First-principles data

PBEsol run on monoclinic Ge1 Hf2 N8 Si2 Zr1 (space group C2), uniaxial [010] strain of +2%, laterally clamped (remark: doubtful) finished: hole effective mass (harmonic mean over directions) = 1.444 mₑ
PBE run on tetragonal Co4 Fe5 Pd1 (space group P4/mmm), biaxial ε_∥ = -2%, (001) plane finished: out-of-plane strain ε_⊥ for the (001) orientation = 2.743 %
PBE+D3(BJ) run on hexagonal S1 Se1 Sn1 (space group P6₃mc), biaxial ε_∥ = +0.8%, (0001) plane finished: out-of-plane strain ε_⊥ for the (0001) orientation = -0.752 %
PBEsol run on WTiO4 (space group Pmn21), +1% biaxial strain in the (001) plane finished: average volume per atom = 11 Å³ per atom
r²SCAN run on cubic O6 Pb1 Sr1 Ti2 (space group Fm3̄m), uniaxially strained by -1% along [001] finished: E_strain = 1.137 meV atom⁻¹, σ (uniaxial, tension positive) = -2.842 GPa
PBEsol run on rhombohedral Li2 Na2 O1 Se1 (space group R3m), 6 GPa finished: average volume per atom = 15 Å³ per atom
PBEsol run on macedonite (PbTiO₃), biaxial ε_∥ = +3%, (110) plane (remark: doubtful) finished: static dielectric constant = 62; vs experiment: unstrained PbTiO3 (perovskite, P4mm): static permittivity 200 (approximate value)
PBEsol run on ZrPtSe2Te2, sheet, +3% biaxial strain in its plane finished: hole effective mass (harmonic mean over directions) = 1.327 mₑ, E_strain = 16.52 meV atom⁻¹, average in-plane stress σ_2D (+ tensile, − compressive) = 2.090 N/m
r²SCAN run on monoclinic F2 Fe1 O2 Sb1 (space group C2/c), biaxial ε_∥ = +1%, (100) plane (remark: doubtful) finished: hole effective mass (harmonic mean over directions) = 1.335 mₑ
SevenNet-0+D3(BJ) (machine-learned potential) run on BeZn3Te4 (space group R3m) finished: average volume per atom = 27 Å³ per atom
LDA run on alpha-SnCN₂H₅I₃ (space group Amm2), uniaxially strained by +1.5% along [010] finished: electron effective mass m* = 0.09 mₑ
LDA+U run on Ca2NiWO6 (space group Fm-3m) finished: magnetization M = 0.2 μB per atom
PET-OMat-S (machine-learned potential) run on tetragonal Co1 Cu2 S4 Sn1 (space group I4̄2m) (remark: not the ground state) finished: average volume per atom = 20 Å³ per atom; vs experiment: volume 19.63 Å³/atom (diffraction)
PBE run on GaAl (space group P-3m1) finished: calculated energy band gap = 0.0 eV
MACE-MPA-0 (machine-learned potential) run on Cu5S3Se2 (space group R3m) finished: formation energy per atom = -0.2 eV atom⁻¹
HSE06@PBE run on AlBAs2 (space group P3m1) (remark: doubtful: the step to a band edge, which was taken from another method's bands, may not hold here) finished: calculated energy band gap = 1.0 eV
PBE run on rhombohedral Ba1 Br1 P1 Yb1 (space group R3m) finished: formation energy per atom = -1.6 eV atom⁻¹
SevenNet-l3i5 (machine-learned potential) run on cubic Ba1 F1 H1 (space group F4̄3m) finished: average volume per atom = 20 Å³ per atom
PBEsol run on Sc3Ga2N5 (space group C2/m) finished: hole effective mass (harmonic mean over directions) = 0.435 mₑ
PBE run on orthorhombic ZnSiN2 (space group Pna21), +2% biaxial strain in the (010) plane finished: E_strain = 10.05 meV atom⁻¹, direction-averaged in-plane stress σ_ip (positive for tension) = 7.599 GPa
PBE run on monoclinic Al1 Ga1 In2 O6 (space group Cm), biaxial ε_∥ = +0.5%, (100) plane finished: a-axis length = 12.57 Å, length of lattice vector b = 3.254 Å, lattice parameter c = 6.060 Å, density ρ = 5.720 g/cc, mean NN distance = 1.932 Å, smallest first-neighbour distance of gallium = 1.939 Å
PBE+D3(BJ) run on trigonal Hf3 S3 Se5 Sn1 (space group P3m1) finished: density ρ = 6.701 g/cc, mean NN distance = 2.617 Å, a-axis length = 3.702 Å, lattice parameter c = 23.90 Å, mean distance between the tin site and the 6 closest atoms = 2.690 Å
PBE+D3(BJ) run on trigonal As1 Se3 Te3 Y5 (space group P3m1) finished: DOS near E_F (about ±0.4 eV) = 0.585 states/eV per atom
PBEsol run on CaCrO4 (space group I41/amd) finished: average volume per atom = 14 Å³ per atom; vs experiment: volume 13.89 Å³/atom (diffraction)